DFT results

We ran r2SCAN meta-GGA on CaScAu4 in P4/mmm and found that its lattice parameter a is 3.626 angstrom, its unit-cell parameter c is 8.981 angstrom, its mass density is 12.28 g/cc, its ⟨dNN⟩ is 2.901 angstrom and its minimum distance between any two atoms is 2.830 angstrom.
When Ga7P2As3Sb2 in P1 is calculated with r2SCAN meta-GGA, the lattice parameter a is 4.058 angstrom, the lattice constant b is 5.728 angstrom and the unit-cell parameter c is 14.64 angstrom.
When tetragonal Al3ZrSc12 in P4/mmm is calculated with r2SCAN meta-GGA, the lattice parameter a is 4.455 angstrom and the unit-cell parameter c is 18.07 angstrom.
We ran r2SCAN meta-GGA on Zn substituting for Ga (site 3 of 3) in ScRh6Ga5 in C2/m (1 in 15) and found that its lattice parameter a is 4.284 angstrom, its lattice constant b is 12.84 angstrom, its unit-cell parameter c is 6.068 angstrom, its mean distance between the dopant and its 8 nearest neighbours is 2.618 angstrom and its lattice volume change on a per-atom basis is -0.173 %.
When Si substituting for Al (next to 6 Al and 8 Ru) in Ru3AuAl4 in Pmmm (1 in 16) is calculated with r2SCAN meta-GGA, the lattice parameter a is 3.080 angstrom, the lattice constant b is 4.188 angstrom, the unit-cell parameter c is 8.463 angstrom, the mean distance between the dopant and its 14 nearest neighbours is 2.756 angstrom and the lattice volume change on a per-atom basis is -0.663 %.
When Er substituting for Nb in palmierite-type Ba3Nb2O8 in R-3m (1 in 4) is calculated with DFT (PBEsol), the lattice parameter a is 6.035 angstrom, the unit-cell parameter c is 21.31 angstrom, the mean distance between the dopant and its 4 nearest neighbours is 1.996 angstrom and the lattice volume change on a per-atom basis is 1.509 %.
When Al incorporated on the Co sublattice (site 6 of 6) in orthorhombic Cu7AgCo6 in Amm2 (16.7% Al doping) is calculated with DFT (PBEsol), the lattice parameter a is 4.105 angstrom, the lattice constant b is 2.567 angstrom, the unit-cell parameter c is 30.65 angstrom, the mean distance between the dopant and its 12 nearest neighbours is 2.533 angstrom and the lattice volume change on a per-atom basis is 1.626 %.
When hedyphane (Pb3Ca2As3O12Cl) is calculated with DFT (PBEsol), the lattice parameter a is 10.21 angstrom, the unit-cell parameter c is 7.062 angstrom, the mass density is 6.008 g/cc, the ⟨dNN⟩ is 1.931 angstrom and the average distance d_avg from Cl to the 14 nearest atoms is 3.280 angstrom. When it is measured, a = 10.14, c = 7.185 Å (diffraction) and the density is 5.81 g/cm³ (hedyphane, average value for the mineral).
We ran r2SCAN meta-GGA on Ca incorporated on the Na sublattice in double perovskite RuLa2NaO6 (site fraction 1/4) (remark: not the ground state) and found that its lattice parameter a is 5.626 angstrom, its lattice constant b is 5.915 angstrom, its unit-cell parameter c is 9.814 angstrom, its mean distance between the dopant and its 6 nearest neighbours is 2.274 angstrom and its lattice volume change on a per-atom basis is 0.589 %.
When trigonal SnAlO3 in P-31m is calculated with r2SCAN meta-GGA, the lattice parameter a is 4.969 angstrom, the unit-cell parameter c is 6.458 angstrom, the mass density is 4.659 g/cc, the ⟨dNN⟩ is 1.912 angstrom and the minimum distance between any two atoms is 1.897 angstrom.
We ran r2SCAN meta-GGA on Mn incorporated on the Ti sublattice (site 1 of 4) in rhombohedral TiHfC2 in R3m (8.33% Mn doping) and found that its lattice parameter a is 3.180 angstrom, its unit-cell parameter c is 61.87 angstrom, its mean distance between the dopant and its 6 nearest neighbours is 2.188 angstrom and its lattice volume change on a per-atom basis is -0.419 %.
We ran r2SCAN meta-GGA on Al incorporated on the Si sublattice (10-fold site) in orthorhombic Ta5Si3 in Fmmm (site fraction 1/12) and found that its lattice parameter a is 9.253 angstrom, its lattice constant b is 9.255 angstrom, its unit-cell parameter c is 11.88 angstrom, its mean distance between the dopant and its 10 nearest neighbours is 2.793 angstrom and its lattice volume change on a per-atom basis is 0.636 %.
When P substituting for S in Lu2S2Te in Immm (1 in 10) is calculated with r2SCAN meta-GGA, the lattice parameter a is 4.107 angstrom, the lattice constant b is 5.287 angstrom, the unit-cell parameter c is 12.97 angstrom, the mean distance between the dopant and its 4 nearest neighbours is 2.704 angstrom and the lattice volume change on a per-atom basis is -0.026 %.
When Cd substituting for Zn (site 1 of 2) in ZnAs2 in P21/c (1 in 16) is calculated with r2SCAN meta-GGA, the lattice parameter a is 9.308 angstrom, the lattice constant b is 7.725 angstrom, the unit-cell parameter c is 8.038 angstrom, the mean distance between the dopant and its 4 nearest neighbours is 2.580 angstrom and the lattice volume change on a per-atom basis is 1.131 %.
When Ga incorporated on the Zn sublattice in chalcopyrite SnZnAs2 (site fraction 1/8) is calculated with r2SCAN meta-GGA, the lattice parameter a is 5.895 angstrom, the unit-cell parameter c is 11.78 angstrom, the mean distance between the dopant and its 4 nearest neighbours is 2.484 angstrom and the lattice volume change on a per-atom basis is 1.108 %.
We ran HSE06 hybrid DFT on monoclinic TaLaO4 in P21/c and found that its lattice parameter a is 7.691 angstrom, its lattice constant b is 5.559 angstrom, its unit-cell parameter c is 7.799 angstrom and its β (conventional cell) is 101.2 °. As measured, it has a = 7.63, b = 5.579, c = 7.822 Å (monoclinic P21/c, ceramic, 303 K, powder diffraction, on the paper's own axes).
When Se incorporated on the S sublattice (site 3 of 3) in monoclinic Ag2TeS3 in Cc (16.7% Se doping) is calculated with HSE06 hybrid DFT, the lattice parameter a is 6.920 angstrom, the lattice constant b is 11.76 angstrom, the unit-cell parameter c is 8.080 angstrom, the mean distance between the dopant and its 4 nearest neighbours is 2.673 angstrom and the lattice volume change on a per-atom basis is 2.306 %.
When Cu incorporated on the Si sublattice in β-Y2Si2O7 (site fraction 1/6) is calculated with HSE06 hybrid DFT, the lattice parameter a is 6.904 angstrom, the lattice constant b is 9.025 angstrom, the unit-cell parameter c is 4.770 angstrom, the mean distance between the dopant and its 4 nearest neighbours is 1.781 angstrom and the lattice volume change on a per-atom basis is 1.536 %.
We ran r2SCAN meta-GGA on Cr incorporated on the Mo sublattice (site 2 of 3) in cubic Mo7Nb9 in Pm-3m (site fraction 1/14) and found that its lattice parameter a is 6.441 angstrom, its mean distance between the dopant and its 8 nearest neighbours is 2.758 angstrom and its lattice volume change on a per-atom basis is -0.660 %.
We ran r2SCAN meta-GGA on Te substituting for V in wolframite-type InVO4 in P2/c (1 in 4) and found that its lattice parameter a is 4.745 angstrom, its lattice constant b is 5.673 angstrom, its unit-cell parameter c is 5.038 angstrom, its mean distance between the dopant and its 6 nearest neighbours is 1.926 angstrom and its lattice volume change on a per-atom basis is 2.813 %.
We ran r²SCAN+rVV10 on orthorhombic PdTl2FBr3 in Amm2 and found that its lattice parameter a is 4.049 angstrom, its lattice constant b is 8.914 angstrom and its unit-cell parameter c is 10.90 angstrom.
When monoclinic Sc3AsS2 in C2/m is calculated with r2SCAN meta-GGA, the lattice parameter a is 6.498 angstrom, the lattice constant b is 11.23 angstrom and the unit-cell parameter c is 3.753 angstrom.
We ran r2SCAN meta-GGA on hexagonal Rh6ScAs4 in P-6m2 and found that its lattice parameter a is 7.208 angstrom and its unit-cell parameter c is 3.721 angstrom.
We ran r2SCAN meta-GGA on La incorporated on the Ba sublattice in tetragonal Nb5Ba2O9 in P4/mmm (site fraction 1/4) and found that its lattice parameter a is 4.184 angstrom, its unit-cell parameter c is 12.13 angstrom, its mean distance between the dopant and its 12 nearest neighbours is 2.857 angstrom and its lattice volume change on a per-atom basis is -0.719 %.